Simulation summary

Q: What does PET-OMat-S (machine-learned potential) give for CoPd2Ni in Cmmm (remark: without LO-TO splitting)?
A: The top optical phonon is 254 cm-1.

Task: estimate the MACE-MPA-0 (machine-learned potential) result for Sr2TaSnO6 in P4/mmm (remark: without LO-TO splitting).
Answer: top optical phonon 562 cm-1

Task: estimate the r2SCAN meta-GGA result for MgCdZnO3 in P3m1 (+1% biaxial (0001) strain at constant perpendicular cell length) (remark: without LO-TO splitting).
Answer: top optical phonon 617 cm-1

Q: What does rev-vdW-DF2 give for a sheet of TiGePTe2 (remark: without LO-TO splitting)?
A: The top optical phonon is 277 cm-1.

Q: What does SevenNet-l3i5 (machine-learned potential) give for In2CO in P-6m2 (remark: without LO-TO splitting)?
A: The top optical phonon is 484 cm-1.

Task: estimate the PBE+D3(BJ) result for LiI in Fm-3m (remark: without LO-TO splitting).
Answer: top optical phonon 168 cm-1
When LiI (Fm-3m) is measured, the highest zone-centre phonon is 144 cm⁻¹ (film, far-infrared transmission).

Task: estimate the PET-OMAD-S (machine-learned potential) result for Al4SbPS3 in P-6m2 (remark: without LO-TO splitting).
Answer: top optical phonon 416 cm-1

Task: estimate the GGA-PBEsol result for CsTlTiBr6 in P3m1 (remark: without LO-TO splitting).
Answer: top optical phonon 251 cm-1

Task: estimate the PET-OMat-S (machine-learned potential) result for Bi2MnAlO6 in P4/mmm (remark: without LO-TO splitting).
Answer: top optical phonon 678 cm-1

Q: What does MACE-MPA-0 (machine-learned potential) give for Hf2Si2SeS in P4mm (+0.5% strain applied along the [001] axis) (remark: without LO-TO splitting)?
A: The top optical phonon is 292 cm-1.

Q: What does SevenNet-l3i5 (machine-learned potential) give for Pt3NiGe2Si2 in Pm (remark: without LO-TO splitting)?
A: The top optical phonon is 362 cm-1.

Q: What does MACE-MPA-0 (machine-learned potential) give for LaRu2Ge2 in I4/mmm ((110)-plane biaxial strain: -1%) (remark: without LO-TO splitting)?
A: The top optical phonon is 260 cm-1.

Q: What does GGA-PBE give for ScSn2TaO6 in Pmm2 (lattice fixed to that of ScPb2TaO6) (remark: without LO-TO splitting)?
A: The top optical phonon is 714 cm-1.

Task: estimate the GGA-PBE result for cubic GeTiO3 (remark: without LO-TO splitting).
Answer: top optical phonon 548 cm-1

Q: What does PET-OMat-S (machine-learned potential) give for GdCrGe3 in P63/mmc (remark: without LO-TO splitting)?
A: The top optical phonon is 308 cm-1.

Q: What does r2SCAN meta-GGA give for AgCuPdBi in F-43m (remark: without LO-TO splitting)?
A: The top optical phonon is 123 cm-1.

Q: What does DFT-LDA give for BaSrO2 in R-3m (remark: without LO-TO splitting)?
A: The top optical phonon is 414 cm-1.

Q: What does GGA-PBE give for hafnium(IV) silicate in Cmmm (remark: without LO-TO splitting)?
A: The top optical phonon is 832 cm-1.
Experiment gives HfSiO4 (I41/amd) a highest zone-centre phonon of 1022 cm⁻¹ (powder, Raman spectroscopy).

Task: estimate the GGA-PBEsol result for vacancy-ordered double perovskite caesium hexachloroplatinate (remark: without LO-TO splitting).
Answer: top optical phonon 333 cm-1
In experiments on it, the highest zone-centre phonon is 335 cm⁻¹ (powder, Raman).

Q: What does GGA-PBEsol give for zinc silicon nitride in P3m1 (+1.6% strain along [1-100], no Poisson relaxation) (remark: without LO-TO splitting)?
A: The top optical phonon is 987 cm-1.

Task: estimate the PET-OMAD-S (machine-learned potential) result for Mg2SSe in P-4m2 (remark: without LO-TO splitting).
Answer: top optical phonon 317 cm-1

Task: estimate the GGA-PBE result for θ-tantalum(III) nitride in P-6m2 (remark: without LO-TO splitting).
Answer: top optical phonon 533 cm-1

Q: What does MACE-MPA-0 (machine-learned potential) give for Fe8Co7Ni in P4/mmm (remark: without LO-TO splitting)?
A: The top optical phonon is 265 cm-1.

Task: estimate the GGA-PBE result for Pd3Nb2S8 in Pbam (remark: without LO-TO splitting).
Answer: top optical phonon 383 cm-1

Task: estimate the BLYP result for B2 TiRu in Pm-3m (remark: without LO-TO splitting).
Answer: top optical phonon 186 cm-1

Q: What does PET-OMat-S (machine-learned potential) give for Hf3Ta2Ga3 in P63/mcm (remark: without LO-TO splitting)?
A: The top optical phonon is 238 cm-1.

Task: estimate the GGA-PBEsol result for rutile-type zirconium oxide ((001)-plane biaxial strain: -1.5%) (remark: without LO-TO splitting).
Answer: top optical phonon 795 cm-1
When unstrained ZrO2 (monoclinic, P21/c) is measured, the highest zone-centre phonon is 753 cm⁻¹ (powder, Raman spectroscopy).

Q: What does MACE-MPA-0 (machine-learned potential) give for MgPb3 in Pm-3m (lattice fixed to that of MgIn3) (remark: without LO-TO splitting)?
A: The top optical phonon is 166 cm-1.

Q: What does PET-OMat-S (machine-learned potential) give for Bi2FeAlO6 in R3 (remark: not the ground state; without LO-TO splitting)?
A: The top optical phonon is 665 cm-1.

Task: estimate the GGA-PBEsol result for In5GaAs5Sb in P3m1 (remark: without LO-TO splitting).
Answer: top optical phonon 241 cm-1

Task: estimate the PET-MAD-S 1.6+D3(BJ) (machine-learned potential) result for silver(I) nitrite in Imm2 (-1.2% strain applied along the [100] axis) (remark: without LO-TO splitting).
Answer: top optical phonon 1291 cm-1

Q: What does GGA-PBEsol give for Nb2GeO6 in P-3m1 (remark: without LO-TO splitting)?
A: The top optical phonon is 716 cm-1.